In2AlAsN2 (Cm)
functional: PET-MAD-S 1.6 (machine-learned potential)
formation energy from the elements: -0.35 eV atom⁻¹

KHg2 (Imma)
functional: r2SCAN+SOC
remark: doubtful: it includes the strain energy of another functional's geometry
formation energy from the elements: -0.33 eV atom⁻¹
experiment: formation enthalpy = -20 kcal/mol (298 K)

Na2Li2AgCl3Br2 (Imm2)
functional: PBEsol
formation energy from the elements: -1.48 eV atom⁻¹

ordered HgS0.5Se0.5 (P3m1)
functional: PET-OMat-S (machine-learned potential)
formation energy from the elements: -0.15 eV atom⁻¹

Cs2Li2BrCl3 (P-4m2)
functional: revPBE+D3(BJ)
formation energy from the elements: -2.05 eV atom⁻¹

boron subarsenide (B6As)
functional: PET-OMat-S+D3(BJ) (machine-learned potential)
formation energy from the elements: -0.14 eV atom⁻¹

K2AgTaS4 (Fddd)
functional: LAK
remark: doubtful: it includes the strain energy of another functional's geometry
formation energy from the elements: -1.27 eV atom⁻¹

Ba2TiMnO6 (P4/mmm)
functional: PBEsol
remark: not the ground state
formation energy from the elements: -2.74 eV atom⁻¹

Be3La2As4 (P-6m2)
functional: AM05
remark: doubtful: it includes the strain energy of another functional's geometry
formation energy from the elements: -0.52 eV atom⁻¹

Pd3Pt5 (I4/mmm)
functional: PET-OMat-S (machine-learned potential)
formation energy from the elements: -0.04 eV atom⁻¹

Nb4NiSn (P4/mcc)
functional: PBEsol
formation energy from the elements: -0.05 eV atom⁻¹

Ni2In3 (P-3m1)
functional: PBE
formation energy from the elements: -0.17 eV atom⁻¹
experiment: formation enthalpy = -103.6 kJ/mol (298.15 K, experimental value quoted from Schmid)

ordered LiTa0.5Nb0.5O3 (Amm2)
functional: PBE
remark: doubtful: it includes the strain energy of another functional's geometry
formation energy from the elements: -2.54 eV atom⁻¹

Mg4ZnO5 (Immm)
functional: PBEsol
formation energy from the elements: -2.54 eV atom⁻¹

Sc3InGa2N6 (C2/m)
functional: PBE
formation energy from the elements: -0.83 eV atom⁻¹

ordered Hf0.5Ti0.5O2 (P2_12_12)
functional: TPSS
remark: doubtful: it includes the strain energy of another functional's geometry
formation energy from the elements: -3.29 eV atom⁻¹
experiment: HfTiO4 (orthorhombic alpha-PbO2 type, disordered, Pbcn): formation enthalpy = -2034 kJ/mol (powder, 298 K, oxide-melt solution calorimetry with tabulated oxide enthalpies)

LaSc2BiO6 (Pmm2)
functional: LDA
remark: doubtful: it includes the strain energy of another functional's geometry
formation energy from the elements: -3.21 eV atom⁻¹

ordered In0.5Ga0.25Al0.25N (P3m1)
functional: PET-OMat-S (machine-learned potential)
formation energy from the elements: -0.38 eV atom⁻¹

TiVO4 (Cm)
functional: r2SCAN+rVV10
remark: doubtful: it includes the strain energy of another functional's geometry
formation energy from the elements: -3.04 eV atom⁻¹

ScGaYAlN4 (Pm)
functional: r2SCAN
formation energy from the elements: -1.39 eV atom⁻¹

ordered W0.25Mo0.75Te0.5S1.5 (Pm)
functional: r2SCAN
remark: doubtful: it includes the strain energy of another functional's geometry
formation energy from the elements: -0.78 eV atom⁻¹

Cd2ZnTe3 (Imm2)
functional: PET-MAD-S 1.6+D3(BJ) (machine-learned potential)
formation energy from the elements: -0.55 eV atom⁻¹

Hf7ZrC8 (P4/mmm)
functional: PET-OMat-S (machine-learned potential)
formation energy from the elements: -0.99 eV atom⁻¹

6H-zinc sulfide (P6_3mc)
functional: LDA
remark: doubtful: it includes the strain energy of another functional's geometry
formation energy from the elements: -0.94 eV atom⁻¹
experiment: ZnS (F-43m): formation enthalpy = -206.1 kJ/mol